Simulation summary

AM05 run on NiB in Pnma finished: N(E) within ~0.2 eV of E_F = 0.397 states/eV per atom
LDA run on zinc blende BP finished: atomic volume = 11 Å³/atom; vs expt.: volume = 11.77 Å³/atom (diffraction)
LDA run on TaYO4 in P-4m2, no. 115 finished: formation energy = -3.5 eV per atom; vs expt.: TaYO4 (M' monoclinic, P2/c): formation enthalpy = -2067 kJ/mol, or -3.571 eV/atom (powder, 298 K, oxide melt solution calorimetry with literature oxide enthalpies)
r2SCAN run on Ga2In4P3As3 in Cm, no. 8, +1% strain applied along the [001] axis finished: atomic volume = 25 Å³/atom
PBEsol run on SnSiC2 in R3m finished: c13 = 65.43 GPa, c33 = 401.7 GPa, c44 = 99.53 GPa
PET-OMat-S (machine-learned potential) run on VSiC2 in P6_3mc, no. 186 finished: formation energy = 0.1 eV per atom
HSE06@PBE run on AlGaInP3 in P3m1, no. 156, ε_biax = +2.25% in the (11-20) plane finished: calculated band-gap energy = 1.7 eV
rev-vdW-DF2 run on CdSnS2 in P4mm, at 1 GPa finished: atomic volume = 23 Å³/atom
LDA run on Ge4SSe2Te in Pm finished: harmonic average of the effective mass of holes over crystal directions = 0.518 m_e
PBE run on ZrHfC2 in R-3m, no. 166, ε_biax = +1% in the (0001) plane finished: unit-cell parameter a = 3.342 angstrom, length of lattice vector c = 32.25 angstrom, calculated density = 9.379 g/cc, nearest-neighbor distance averaged over all atoms = 2.348 angstrom, shortest bond length from Zr to its first coordination sphere = 2.359 angstrom, largest Zr–ligand distance in the first coordination shell = 2.362 angstrom
PBEsol run on Pt2Ti2GeSi in Pmn2_1, no. 31, -0.5% strain applied along the [010] axis finished: strain energy = 0.254 meV atom⁻¹, σ_uniaxial (tensile > 0) = -0.969 GPa
LDA+SOC run on MgSnS2 in I4mm, no. 107 finished: calculated E_g (direct) = 1.123 eV
PET-OMat-S (machine-learned potential) run on monoclinic WP2, at 3 gigapascals finished: atomic volume = 15 Å³/atom; vs expt.: WP2 (C2/m) at ambient pressure: volume = 14.60 Å³/atom (diffraction)
LDA run on Cd7MgS6Se2 in P3m1, no. 156 finished: calculated band-gap energy = 0.5 eV
r2SCAN run on TaCsS3 in P6_3mc, no. 186, +2% biaxial strain parallel to (0001), zero out-of-plane strain finished: strain energy = 2.346 meV atom⁻¹, mean in-plane normal stress in the tension-positive convention = 0.710 GPa
PBE run on In2SrSbP in P6_3mc, no. 186 finished: c44 = 23.15 GPa, Poisson's ratio from the Hill-averaged bulk and shear moduli = 0.245, isotropic aggregate V_P = 3.777 km/s, polycrystalline shear wave velocity = 2.196 km/s, Debye temperature derived from elastic moduli = 230.8 K
PET-OMat-S (machine-learned potential) run on NiCo3Si4 in R3, no. 146, ε_biax = -3% in the (0001) plane finished: strain energy = 26.64 meV atom⁻¹, mean in-plane normal stress in the tension-positive convention = -13.19 GPa
vdW-DF-cx run on VCo3Li2O8 in R-3m, no. 166 finished: atomic volume = 9 Å³/atom
PBEsol run on Cd2SSe in P3m1, no. 156, +3% biaxial strain parallel to (11-20), zero out-of-plane strain finished: nearest-neighbor distance averaged over all atoms = 2.605 angstrom, shortest bond length from S to its first coordination sphere = 2.583 angstrom, largest S–ligand distance in the first coordination shell = 2.612 angstrom
LDA run on Sn2Cu3Ni3 in Pm, no. 6, -1% strain applied along the [100] axis finished: calculated band-gap energy = 0.0 eV
PBE+U run on Ni4Co3DyO12 in Im-3, no. 204 finished: unit-cell parameter a = 7.295 angstrom
PBEsol run on MnLi2F6 in P-3m1, no. 164, ε_biax = +2% in the (0001) plane finished: largest on-site spin moment = 2.730 Bohr magnetons, strain energy = 1.832 meV atom⁻¹, mean in-plane normal stress in the tension-positive convention = 2.115 GPa
PBEsol run on Mo6SbS8 in R-3, no. 148, ε_biax = +4.5% in the (0001) plane finished: atomic volume = 19 Å³/atom
PBEsol run on IrPtNi2Si4 in Pm finished: unit-cell parameter a = 5.237 angstrom, lattice constant b = 3.449 angstrom, length of lattice vector c = 5.881 angstrom, calculated density = 9.646 g/cc, nearest-neighbor distance averaged over all atoms = 2.335 angstrom, lattice parameter β (conventional cell) = 90.18 °
PBEsol run on Zn2SeTe in R3m, no. 160 finished: atomic volume = 25 Å³/atom
PBEsol run on Al3Ga3P5As in P3m1, no. 156, ε_biax = +0.5% in the (0001) plane finished: out-of-plane strain ε_⊥ for the (0001) orientation = -0.219 %
PBEsol run on LiMnAs in P4/nmm, +2% uniaxial strain along [110], other dimensions held finished: N(E) within ~0.2 eV of E_F = 0.421 states/eV per atom, DOS spin polarization near E_F = 2.61 %, largest on-site spin moment = 1.688 Bohr magnetons, strain energy = 3.127 meV atom⁻¹, σ_uniaxial (tensile > 0) = 3.585 GPa; vs expt.: unstrained LiMnAs (tetragonal, antiferromagnetic, P4/nmm): ordered moment = 3.72 μB (for Mn, 1.6 K, neutron powder diffraction)
PBE run on GaBP2 in P3m1, no. 156, +1% strain applied along the [0001] axis finished: unit-cell parameter a = 3.520 angstrom, length of lattice vector c = 6.017 angstrom, calculated density = 3.664 g/cc, nearest-neighbor distance averaged over all atoms = 2.097 angstrom, shortest bond length from P to its first coordination sphere = 1.995 angstrom, largest P–ligand distance in the first coordination shell = 2.382 angstrom
WC run on RuZrPb2O6 in I4mm, no. 107 finished: calculated band-gap energy = 0.0 eV
PBEsol run on In2PI in R-3m, no. 166, at 4.5 gigapascals finished: N(E) within ~0.2 eV of E_F = 0.439 states/eV per atom, mean Fermi velocity ⟨v_F⟩ = 7.174 10⁵ m/s
PBE run on MoWN in R3m, no. 160, at 4.5 gigapascals finished: calculated band-gap energy = 0.0 eV
PBE run on Nb4Te3 in R-3m, no. 166, lattice parameters set to Bi4Te3 values finished: N(E) within ~0.2 eV of E_F = 0.852 states/eV per atom